DFT results

r2SCAN meta-GGA run on monoclinic W2As3 (C2/m, monoclinic), nickel atom occupying a tungsten lattice site (6-fold site), substitution level 1/12 finished: cell length a = 13.21 Å, cell parameter along the b axis = 3.354 Å, unit-cell parameter c = 9.535 Å, mean distance between the dopant and its 6 nearest neighbours = 2.504 Å, change in average atomic volume = -0.731 %
DFT (PBEsol) run on cubic CeHg (Pm-3m, cubic) finished: cell length a = 3.748 Å, density ρ = 10.74 g/cm3, average nearest-neighbor distance ⟨dNN⟩ = 3.246 Å, shortest interatomic distance = 3.246 Å [lab value: a = 3.808 Å (B2)]
r2SCAN meta-GGA run on TiFeCuAl (F-43m) finished: cell length a = 5.880 Å
r2SCAN meta-GGA run on tetragonal ordered Ba0.5Ca0.5NiSi (P4mm, tetragonal) finished: cell length a = 3.982 Å, unit-cell parameter c = 8.804 Å
r2SCAN meta-GGA run on HP3-SiS2 finished: cell length a = 5.543 Å, unit-cell parameter c = 8.697 Å [lab value: a = 5.42, c = 8.718 Å (X-ray diffraction)]
r2SCAN meta-GGA run on monoclinic HfSi2 (C2/c, monoclinic) finished: cell length a = 3.656 Å, cell parameter along the b axis = 14.60 Å, unit-cell parameter c = 3.637 Å
DFT (PBEsol) run on Nb4W3Mo4, (110)-oriented film, thickness ≈ 9 Å, indices referred to the ordered cell finished: cell length a = 2.759 Å, cell parameter along the b axis = 14.49 Å, average nearest-neighbor distance ⟨dNN⟩ = 2.656 Å, out-of-plane distance between the outermost atoms = 8.130 Å
DFT (PBEsol) run on tetragonal Mn5ZnGa2 (I4/mmm, tetragonal) (remark: doubtful) finished: cell length a = 3.751 Å, unit-cell parameter c = 13.98 Å, density ρ = 8.094 g/cm3, average nearest-neighbor distance ⟨dNN⟩ = 2.550 Å, shortest interatomic distance = 2.537 Å